DFT results

- Sr2ScTaO6 (space group C2/c, No. 15): GGA-PBEsol (remark: doubtful) hole mass (harmonic mean over directions) 1.982 m_e
- HfGeTi2O8 (space group P422, No. 89): GGA-PBEsol formation energy -2.71 eV per atom
- MoAlN2 (space group P4/mmm), on the lattice of MoVN2: GGA-PBEsol (remark: without LO-TO splitting) highest zone-center phonon frequency 639 cm⁻¹
- ordered Hf0.25Zr0.75S2 (space group Cmmm, No. 65): MACE-MPA-0 (machine-learned potential) (remark: doubtful: it relaxed to a cell whose proportions differ from the given one's by over 8%) volume 20.4 Å³ per atom
- MnFe2Co (space group Cmmm, No. 65), +3% biaxial strain in the (100) plane: GGA-PBEsol net magnetic moment 1.87 μB per atom
- γ′-Fe4C, +1.6% uniaxial strain along [110]: GGA-PBE density of states within about 0.2 eV of the Fermi level 1.020 states/eV per atom, spin polarisation near the Fermi level -69.69 %, largest spin moment on one atom 2.799 μB, energy relative to the unstrained cell 0.783 meV/atom, uniaxial stress, positive in tension 1.779 GPa
- β-Ga2O3 (space group C2/m): GFN1-xTB (tight binding) energy relative to the R-3c structure -115.7 meV/atom
- hcp hafnium, -0.75% biaxial strain in the (10-10) plane: PET-OMAD-S (machine-learned potential) (remark: without LO-TO splitting) highest zone-center phonon frequency 120 cm⁻¹
- Pt3In7 (space group Im-3m, No. 229): revTPSS (remark: doubtful) density of states within about 0.4 eV of the Fermi level 0.280 states/eV per atom
- ordered Zn0.25Hg0.75Se (space group P-43m, No. 215): Stillinger-Weber (force field) longitudinal speed of sound in a polycrystal 3.309 km/s, transverse speed of sound in a polycrystal 1.662 km/s, elastic Debye temperature 185.6 K
- calcium selenate (space group Cmcm, No. 63), on the lattice of CaSO4: GGA-PBEsol (remark: without LO-TO splitting) highest zone-center phonon frequency 918 cm⁻¹
- tetragonal lead(II) oxide: HSE06 hybrid DFT calculated smallest direct gap 3.272 eV [lab value: smallest direct gap 2.84 eV (300 K, optical absorption)]